DFT results

With PBEsol, we obtain for Sr2LuRuO6 in P4/mmm (remark: not the ground state; doubtful) a spin polarisation in the vicinity of the Fermi level of 47.89 %.
Calculations on tetragonal EuAgSeF in P4/nmm with PBEsol yield a spin polarisation in the vicinity of the Fermi level of 98.60 % and a largest local spin magnetic moment μ_spin of 6.591 Bohr magnetons.
Calculations on trigonal NaLiCuF6 in P-31c with PBEsol yield a spin polarisation in the vicinity of the Fermi level of 77.47 % and a largest local spin magnetic moment μ_spin of 0.496 Bohr magnetons.
With LDA, we obtain for hexagonal TiMnAs in P-62m (magnetic ordering: UUD) a spin polarisation in the vicinity of the Fermi level of 6.16 %, a largest local spin magnetic moment μ_spin of 1.053 Bohr magnetons and a relative total energy (ferromagnetic start = 0) of -18.32 meV per Mn atom.
With rSCAN, we obtain for trigonal TlRhCrO6 in P312 a spin polarisation in the vicinity of the Fermi level of -24.69 %.
With LDA, we obtain for hexagonal CeAuGe in P6_3mc a spin polarisation in the vicinity of the Fermi level of 81.01 % and a largest local spin magnetic moment μ_spin of 0.785 Bohr magnetons. When it is measured, the ordered moment is 1.05 μB (for Ce, 1.5 K, neutron powder diffraction).
With rev-vdW-DF2, we obtain for trigonal PtSn2V2S10 in P-3m1 a spin polarisation in the vicinity of the Fermi level of 72.14 % and a largest local spin magnetic moment μ_spin of 1.141 Bohr magnetons.
Calculations on Cs2KVCl6 in Fm-3m with r2SCAN yield a spin polarisation in the vicinity of the Fermi level of 100 % and a largest local spin magnetic moment μ_spin of 1.911 Bohr magnetons.